Calculated properties

compound  symmetry  system  method  remark  result  measured
ScAgF₄  P4/mmm  -  vdW-DF-C09  -  calculated band gap 2.54 eV  -
Ca₂Cs₂AsSb  P4mm  -  r2SCAN  -  G_VRH 10.22 GPa; isotropic Young's modulus in the Voigt–Reuss–Hill (VRH) scheme 26.12 GPa; single-crystal elastic constant C11 42.04 GPa; single-crystal elastic constant C12 6.24 GPa; single-crystal elastic constant C13 12.67 GPa  -
AlCoFe₂C  P4/mmm  -  PET-OMat-S (machine-learned potential)  -  volume per atom 10.4 Å3/atom  -
PdCo₃Fe₄B₄  Amm2  +5.4% shear strain between [100] and [010]  PBEsol  -  average nearest-neighbor distance ⟨dNN⟩ 2.053 angstrom; shortest Fe nearest-neighbour distance 2.061 angstrom; maximum distance from Fe to its first-shell neighbors 2.756 angstrom  -
Pd₃Pt₂Si₄  P3m1  -  r2SCAN+rVV10  -  DOS near EF (about ±0.2 eV) 0.376 states/eV per atom  -
ScCu4As2  P42/mnm  -  r2SCAN  -  mass density 7.328 g/cc; average nearest-neighbor distance ⟨dNN⟩ 2.450 angstrom; a 7.270 angstrom; unit-cell edge length c 3.850 angstrom; ⟨dNN⟩ (As site, 6-fold coordination) 2.432 angstrom  -
C₁₆H₁₁BrO  P2₁/c  at 1 GPa  HSE06+D3  -  calculated band gap 2.63 eV  -
V2Re2Se5Te3  P3m1  -  TM  doubtful  highest spin magnetic moment among all atomic sites 0.825 μ_B  -
V2TiReS8  Pmm2  -  LDA  -  DOS near EF (about ±0.4 eV) 0.339 states/eV per atom; spin polarization ratio near the Fermi energy 12.71 %; highest spin magnetic moment among all atomic sites 0.752 μ_B  -
Magnéli phase Ti₉O₁₇  -  +2% biaxial strain in the (010) plane, other dimensions held  WC  -  DOS near EF (about ±0.4 eV) 0.548 states/eV per atom  -
Ge₁₀SSeTe₈  C2/m  -  PBEsol  -  formation energy -0.10 eV atom⁻¹  -
ZrGeO4  P4/nbm  +1% biaxial strain in the (001) plane  HSE06  -  lattice strain perpendicular to the (001) planes -0.597 %  -
PtW₂ZrS₈  P3m1  -  HSE06  -  calculated band gap 0.00 eV  -
W2Co3Cu  R-3m  -  HSE12  -  polycrystalline transverse sound velocity 2.533 km/s; Debye temperature from elastic wave velocities 362.6 K  -
ReCl₆ (rhenium hexachloride)  P3̄1m  -  PBEsol+SOC  -  DOS near EF (about ±0.2 eV) 0.676 states/eV per atom; highest spin magnetic moment among all atomic sites 0.511 μ_B; magnitude of the largest atomic orbital magnetic moment 0.155 μ_B  -
MnCN₂ (manganese carbodiimide)  P6₃/mmc  -  HSE06  not the ground state  single-crystal elastic constant C33 329.3 GPa; single-crystal elastic constant C44 13.08 GPa; highest spin magnetic moment among all atomic sites 4.485 μ_B; polycrystalline Poisson's ratio ν (Hill average) 0.361  -
SnY₃Mg₂  P3̄m1  +2.4% biaxial strain in the (0001) plane  PBEsol  -  DOS near EF (about ±0.2 eV) 0.760 states/eV per atom; total energy per atom referenced to zero strain 12.11 meV atom⁻¹; average in-plane stress (tensile positive) 3.035 GPa  -
CuUKS₃  Cmcm  +1% uniaxial strain along [001]  PBEsol  -  maximum distance from Cu to its first-shell neighbors 2.338 angstrom; mean lateral strain ε_lat -0.216 %  -
TaVTi2Se8  P-1  -  rVV10  -  DOS near EF (about ±0.4 eV) 0.532 states/eV per atom; spin polarization ratio near the Fermi energy 34.21 %; highest spin magnetic moment among all atomic sites 1.352 μ_B  -
AuS₂Cl  C222₁  +0.5% uniaxial strain along [100]  TASK  -  hole conductivity effective mass (directional harmonic mean) 1.455 m0  -
beta-oxygen (O)  -  +1% biaxial strain in the (0001) plane  HSEsol  -  average electron effective mass 2.69 m0  -
AuPt₂Ni₂Sc  Imm2  +2.4% biaxial strain in the (001) plane  OFR2  -  DOS near EF (about ±0.2 eV) 0.835 states/eV per atom  -
HgCu₂SiTe₃S  Pc  -  HSE06  -  calculated band gap 1.12 eV  -
C11H6ClO3P  P-1  at 4.5 GPa  r2SCAN+D3(BJ)  -  volume per atom 9.2 Å3/atom  C11H6ClO3P (P-1) at ambient pressure: volume = 11.48 Å³/atom (143 K, diffraction)